{"compound": "HfTiBr6", "space_group": "Fm-3m, cubic", "method": "SevenNet-l3i5 (machine-learned potential)", "remark": "not the ground state", "lowest Γ-point phonon frequency excluding acoustic modes (imaginary reported as negative) [1/cm]": -28.80}
{"compound": "NbIrAgAl", "space_group": "P42/mmc, tetragonal", "method": "GGA-PBEsol", "atomic volume [Å³/atom]": 16}
{"compound": "Ta3WTi2C6", "space_group": "P-3m1, trigonal", "method": "MACE-MPA-0 (machine-learned potential)", "formation energy from the elements [eV per atom]": -0.6}
{"compound": "MnCo2", "space_group": "Fd-3m, cubic", "system": "lattice fixed to that of TiCo2", "method": "GGA-PBEsol", "bulk modulus B [GPa]": 178}
{"compound": "BeCdZn2TeSe3", "space_group": "Pm", "method": "HSE", "calculated band gap E_g [eV]": 1.4}
{"compound": "LaZrPd2Ge2", "space_group": "P-3m1, trigonal", "method": "HSE", "remark": "doubtful: it includes the strain energy of another functional's geometry", "formation energy from the elements [eV per atom]": -1.1}
{"compound": "In3AlGa2P3Sb3", "space_group": "P31m", "system": "P31m order with 33% unlike pairs", "method": "PET-MAD-S 1.6 (machine-learned potential)", "formation energy from the elements [eV per atom]": -0.3}
{"compound": "Sn4Ge10SiC", "space_group": "P1, triclinic", "method": "PET-OMAD-S (machine-learned potential)", "formation energy from the elements [eV per atom]": 0.2}
{"compound": "hexagonal close-packed ruthenium metal", "system": "[11-20] axis strained uniaxially by -1.5%", "method": "WC", "electronic density of states near the Fermi level (within about 0.2 eV) [states/eV per atom]": 0.807, "Fermi velocity averaged over the Fermi surface [10⁵ m/s]": 6.525, "strain energy [meV atom⁻¹]": 5.360, "applied uniaxial stress (σ > 0 for tension) [GPa]": -8.559}
{"compound": "LiHg2GaTe4", "space_group": "I-4, tetragonal", "method": "PBEsol+D3(BJ)", "remark": "doubtful: it includes the strain energy of another functional's geometry", "formation energy from the elements [eV per atom]": -0.3}
{"compound": "AsSe2", "space_group": "P-3m1, trigonal", "method": "GGA-PBEsol", "atomic volume [Å³/atom]": 21}
{"compound": "sulphur (S)", "space_group": "P21/c, monoclinic", "system": "[001] axis strained uniaxially by -2.4%", "method": "r2SCAN+D3(BJ)", "atomic volume [Å³/atom]": 25, "experimental value": "unstrained S (Fddd): volume 25.76 Å³/atom (298 K, diffraction)"}